Task: estimate the DFT-PBEsol result for VCu5 (#65) (at the lattice parameters of VIr5).
Answer: electronic density of states near the Fermi level (within about 0.2 eV) 0.770 states/eV per atom, spin polarisation near the Fermi level 31.46 % and max. atomic spin moment m_s 1.899 μB

Task: estimate the DFT-r2SCAN result for Hf3SnO8 (#65).
Answer: average volume per atom 10.8 Å3/atom

Task: estimate the DFT-PBEsol result for NaLiSc2S4 (#156) (-4.5% (0001) biaxial strain, out-of-plane dimension fixed).
Answer: calculated min. direct gap 1.968 eV

Q: What does DFT-PBEsol give for Nb2Mo5 (#12) (remark: without LO-TO splitting)?
A: The ω_max(Γ) is 266 1/cm.

Q: What does r2SCAN+D3(BJ) give for N2S7 (#2)?
A: The crystallographic density D_x is 2.208 g cm⁻³, the average nearest-neighbor distance is 1.758 Å, the lattice constant a is 6.064 Å, the length of lattice vector b is 6.172 Å, the unit cell dimension c is 10.17 Å and the average N-site bond length (4 nearest neighbors) is 2.037 Å.

Task: estimate the DFT-r2SCAN result for LaLiIn (#194).
Answer: E_form -0.44 eV/atom

Q: What does DFT-r2SCAN give for Hf2Ti4AgSb (#6)?
A: The average volume per atom is 18.5 Å3/atom.

Task: estimate the PET-OMat-S (machine-learned potential) result for Fe3PtSi4 (#146).
Answer: min. optical phonon freq. at Γ (imag. as negative) 126.8 1/cm

Q: What does DFT-r2SCAN give for HfWCSi (#160)?
A: The average volume per atom is 14.2 Å3/atom.

Q: What does DFT-PBEsol give for Ta2Ir5RuGe4 (I4/mmm)?
A: The min. optical phonon freq. at Γ (imag. as negative) is 69.26 1/cm.

Q: What does DFT-r2SCAN give for NiAg2CuSn4 (#12)?
A: The electronic density of states near the Fermi level (within about 0.2 eV) is 0.337 states/eV per atom.

Q: What does HSE06+D3 give for Sr2TeCl2 (#166)?
A: The crystallographic density D_x is 3.616 g cm⁻³, the average nearest-neighbor distance is 3.006 Å, the lattice constant a is 4.560 Å, the unit cell dimension c is 28.60 Å and the average Cl-site bond length (3 nearest neighbors) is 2.932 Å.

Task: estimate the vdW-DF-C09 result for PbAg2GeO4 (#23).
Answer: harmonic mean of the directional hole effective masses 0.861 m_0

When AlPO4 (P3121) is measured, the volume is 12.89 Å³/atom (diffraction).
Q: What does WC give for β-berlinite (AlPO4)?
A: The average volume per atom is 14.6 Å3/atom.

Q: What does DFT-r2SCAN give for Y2CoPt3Si4 (P-4m2)?
A: The elastic modulus C13 is 136.6 GPa, the elastic modulus C33 is 242.1 GPa, the elastic modulus C44 is 75.46 GPa, the max. atomic spin moment m_s is 1.158 μB, the Voigt-Reuss-Hill Poisson ratio ν_VRH is 0.325 and the aggregate compressional wave velocity V_P is 5.126 km/s.

Q: What does DFT-r2SCAN give for Li2HgGeS2Se2 (#42) (biaxially strained by -2% in the (001) plane) (remark: doubtful)?
A: The harmonic mean of the directional hole effective masses is 1.007 m_0.

Q: What does DFT-PBEsol give for Cs2CdPbO4 (#1)?
A: The E_form is -1.15 eV/atom.

Task: estimate the rev-vdW-DF2 result for Ca2MnBr6 (#148).
Answer: E_form -1.86 eV/atom

Q: What does vdW-DF give for Cu2STe (#160)?
A: The electronic density of states near the Fermi level (within about 0.4 eV) is 0.747 states/eV per atom.

Task: estimate the GAM result for Co2Pb3 (#164) (remark: doubtful: it relaxed to a cell whose proportions differ from the given one's by over 8%).
Answer: E_form 0.57 eV/atom

Q: What does HSEsol give for Au12In3Sn (P4/mmm)?
A: The electronic density of states near the Fermi level (within about 0.4 eV) is 0.276 states/eV per atom.

Q: What does DFT-HSE06 give for Ag3CuSe2 (#155) (biaxially strained by -1.5% in the (11-20) plane)?
A: The calculated E_g is 0.49 eV.

Q: What does MACE-MPA-0 (machine-learned potential) give for TiMn2Mg (#123)?
A: The Hill-averaged shear modulus G_H is 43.52 GPa, the VRH Young's modulus is 111.8 GPa, the elastic modulus C11 is 155.3 GPa, the elastic modulus C12 is 38.88 GPa, the elastic modulus C13 is 73.25 GPa and the elastic modulus C33 is 99.62 GPa.

Task: estimate the DFT-r2SCAN result for Mg2Be2Zn3S7 (#8).
Answer: crystallographic density D_x 3.078 g cm⁻³, average nearest-neighbor distance 2.228 Å, lattice constant a 26.80 Å, length of lattice vector b 3.734 Å, unit cell dimension c 5.362 Å and β angle of the conventional unit cell 101.5 degrees